First-principles data

formula; symmetry; case; method; result; experiment
cubic La4SeO3; Pm-3m; -; DFT (PBEsol); cell volume per atom 19.8 A^3/atom; -
orthorhombic gallium sesquisulfide (Ga2S3); Imm2; +1% (001) biaxial strain, out-of-plane dimension fixed; DFT-LDA; "E(ε) − E(0) 0.926 meV/atom; average of the two in-plane principal stresses (tension taken as positive) 1.032 GPa"; -
orthorhombic Mn2C; Pnnm; -; DFT (PBEsol); cell volume per atom 9.3 A^3/atom; -
Sc3Bi2; R-3m; -; PET-OMat-S (machine-learned potential); cell volume per atom 27.2 A^3/atom; -
rhombohedral Ta6CN5; R32; -; DFT (PBEsol); cell volume per atom 10.7 A^3/atom; -
rhombohedral CaY2GeO6; R-3; -; r2SCAN+rVV10; cell volume per atom 12.4 A^3/atom; -
triclinic Mg4Zn4Se3S5; P1; -; r2SCAN meta-GGA; ΔHf -1.26 eV atom⁻¹; -
tetragonal Cu3Al3SiSe8; P-4; -; DFT (PBEsol); static dielectric constant ε0 10.1; -
monoclinic calcium peroxide (CaO2); C2/c; -4.5% (001) biaxial strain; revTPSS; computed energy band gap 3.29 eV; -
tetragonal Sc2AlN3; I4/mmm; +2% (001) biaxial strain, out-of-plane dimension fixed; HSE06 hybrid DFT; computed energy band gap 1.37 eV; -
monoclinic copper scandium oxide (CuScO2); C2/m; -; r2SCAN meta-GGA; cell volume per atom 12.8 A^3/atom; CuScO2 (P63/mmc): volume 12.78 Å³/atom (200 K, diffraction)
hexagonal ZrAg5; P-62m; -; r2SCAN meta-GGA; cell volume per atom 18.0 A^3/atom; -